{"formula": "AgI", "sg": "P3221", "xc": "DFT-r2SCAN", "electronic permittivity by r2SCAN": 5.65, "experiment": "AgI (phase not stated): electronic permittivity = 4.85 (square of refractive index, labelled sodium D line)"}
{"formula": "rhombohedral HfAs2S2", "sg": "R-3m", "xc": "r2SCAN+rVV10", "bulk modulus [GPa]": 33}
{"formula": "rhombohedral lithium metavanadate", "sg": "R3c", "xc": "DFT-r2SCAN", "computed least direct gap [eV]": 3.01, "experiment": "LiVO3 (C2/c): band gap = 3.1 eV (powder, 295 K, diffuse reflectance)"}
{"formula": "cubic In5F12(110) slab", "sg": "Im-3", "xc": "r2SCAN+rVV10", "ionization energy [eV]": 5.30}
{"formula": "cubic Hf4BN3", "sg": "Pm-3m", "xc": "DFT-r2SCAN", "volume [Å³/atom]": 12.1}
{"formula": "trigonal Be2BAsSeS", "sg": "P3m1", "xc": "DFT-r2SCAN", "formation energy [eV/atom]": -0.65}
{"formula": "orthorhombic MgBe2O3", "sg": "Cmc21", "xc": "DD-RSH-CAM", "computed excess of the least direct gap over the band gap by DD-RSH-CAM [eV]": 0.00}
{"formula": "hexagonal BaSnIr2O6", "sg": "P63/m", "xc": "DFT-HSE06", "formation energy [eV/atom]": -1.46}
{"formula": "tetragonal thulium disulfide", "sg": "P4/nmm", "xc": "r2SCAN+rVV10", "volume [Å³/atom]": 18.7}
{"formula": "trigonal Cu3GaAl2O6(01-13) slab", "sg": "P-3m1", "xc": "DFT-r2SCAN", "surface energy [J/m2]": 1.18}
{"formula": "tetragonal ScRu2Si2", "sg": "I4/mmm", "xc": "DFT-r2SCAN", "formation energy [eV/atom]": -0.85}
{"formula": "tetragonal magnesium germanium arsenide", "sg": "I-42d", "xc": "DFT-HSE06", "computed least direct gap [eV]": 1.57}
{"formula": "rhombohedral Mg2Ti3C2O3", "sg": "R-3m", "xc": "DFT-r2SCAN", "bulk modulus [GPa]": 208}
{"formula": "orthorhombic YInRh2O6", "sg": "Pmc21", "xc": "revTPSS", "formation energy [eV/atom]": -1.66}
{"formula": "tetragonal ordered BeSe0.8S0.2", "sg": "I-4m2", "xc": "r2SCAN+rVV10", "bulk modulus [GPa]": 85}
{"formula": "V2Mo3O14", "sg": "Pc", "xc": "r2SCAN+U", "density [g/cm³]": 4.06, "energy above competing phases [meV/atom]": 22}